{"formula": "Pt", "sg": "R3̄m", "case": "+2% equibiaxial strain in (0001), other strain components zero", "xc": "MS2", "DOS near EF (about ±0.2 eV) [states/eV per atom]": 1.946, "⟨vF⟩ [10⁵ m/s]": 3.287}
{"formula": "A15 IrV₃", "case": "sheared by +3% between the [110] and [001] axes", "xc": "rMGGAC", "remark": "doubtful: the run may have ended in a false, metastable or unconverged electronic or spin state", "DOS near EF (about ±0.2 eV) [states/eV per atom]": 0.619}
{"formula": "TiCuPtAl intermetallic", "sg": "F4̄3m", "xc": "GGA-PBEsol", "DOS near EF (about ±0.2 eV) [states/eV per atom]": 0.410, "⟨vF⟩ [10⁵ m/s]": 2.621, "Hill shear modulus [GPa]": 44.20, "Young's modulus (Voigt–Reuss–Hill average) [GPa]": 122.6, "Hill-averaged Poisson ratio": 0.386}
{"formula": "silver silicide Ag₈Si", "sg": "I4/mmm", "xc": "OFR2", "DOS near EF (about ±0.2 eV) [states/eV per atom]": 0.258}
{"formula": "CuPtNi₂Al₂ intermetallic", "sg": "Amm2", "case": "uniaxial strain ε = +1.6% along [001]", "xc": "HSE", "DOS near EF (about ±0.2 eV) [states/eV per atom]": 0.300, "E(ε) − E(0) [meV per atom]": 1.414, "σ (uniaxial, tension positive) [GPa]": 2.008}
{"formula": "Nb₃V₃Ge₂Si", "sg": "P6̄2m", "case": "20 GPa", "xc": "r²SCAN", "DOS near EF (about ±0.2 eV) [states/eV per atom]": 0.414, "near-EF spin polarization [%]": -34.94, "highest spin magnetic moment among all atomic sites [μB]": 1.228}
{"formula": "ScPd6Sb", "sg": "P4/mmm", "xc": "GGA-PBEsol", "DOS near EF (about ±0.2 eV) [states/eV per atom]": 0.312}
{"formula": "gold silver selenide AuAg₂Se₂", "sg": "C2/m", "case": "at the lattice parameters of AuAg₂S₂", "xc": "r2SCAN-L", "DOS near EF (about ±0.2 eV) [states/eV per atom]": 0.430}
{"formula": "Ti₄Al₃ intermetallic", "sg": "P6/mmm", "case": "ε = +2% along [112̄0], all other strain components zero", "xc": "GGA-PBEsol", "DOS near EF (about ±0.2 eV) [states/eV per atom]": 0.607, "E(ε) − E(0) [meV per atom]": 5.051, "σ (uniaxial, tension positive) [GPa]": 4.928}
{"formula": "BaRu2SiP", "sg": "I4mm", "xc": "DFT-LDA", "DOS near EF (about ±0.2 eV) [states/eV per atom]": 0.377}
{"formula": "La₄Zn₂Ga intermetallic", "sg": "R3̄m", "xc": "SG4", "DOS near EF (about ±0.2 eV) [states/eV per atom]": 1.044}
{"formula": "tantalum telluride TaTe₂", "sg": "R3m", "case": "6 GPa", "xc": "r2SCAN+D3(BJ)", "DOS near EF (about ±0.2 eV) [states/eV per atom]": 0.779, "⟨vF⟩ [10⁵ m/s]": 3.033, "Hill shear modulus [GPa]": 43.00, "Young's modulus (Voigt–Reuss–Hill average) [GPa]": 108.3, "elastic stiffness c11 [GPa]": 154.5, "elastic stiffness c12 [GPa]": 52.52}
{"formula": "copper oxide CuO", "sg": "P4₂/mmc", "case": "sheared by +4.5% between the [001] and [100] axes", "xc": "SG4", "DOS near EF (about ±0.2 eV) [states/eV per atom]": 0.550, "⟨vF⟩ [10⁵ m/s]": 3.024, "E(ε) − E(0) [meV per atom]": 0.477, "shear stress σs [GPa]": 0.334}
{"formula": "Rh₂NiAgAl₄ intermetallic", "sg": "Amm2", "case": "10 GPa", "xc": "OFR2", "DOS near EF (about ±0.2 eV) [states/eV per atom]": 0.399}
{"formula": "YAg₂Ga₂ intermetallic", "sg": "I4/mmm", "case": "7.5 GPa", "xc": "GGA-PBEsol", "DOS near EF (about ±0.2 eV) [states/eV per atom]": 0.519}
{"formula": "hcp Ni", "sg": "P6₃/mmc", "case": "uniaxial strain ε = +1.5% along [0001]", "xc": "DFT-LDA", "DOS near EF (about ±0.2 eV) [states/eV per atom]": 1.971, "⟨vF⟩ [10⁵ m/s]": 2.181, "near-EF spin polarization [%]": -81.73, "highest spin magnetic moment among all atomic sites [μB]": 0.619, "lab value": "unstrained Ni (Fm-3m): ordered moment = 0.6 μB (for Ni, reduced to saturation at 0 K)"}